Computed values

ordered In₀.₆Ga₀.₄P₀.₂Sb₀.₈ [Imm2] by GGA-PBEsol -> volume 30.2 A^3/atom
Ba2CdAs2 [Ibam] by r²SCAN -> volume 32.9 A^3/atom [lab value: Ba2CdAs2 (Cmc21): volume = 32.18 Å³/atom (150 K, diffraction)]
Ti₂NbIn [Fm3̄m] by r²SCAN+rVV10 -> volume 17.8 A^3/atom
ZrCo₂Al [Pm3̄m] by r²SCAN -> volume 14.0 A^3/atom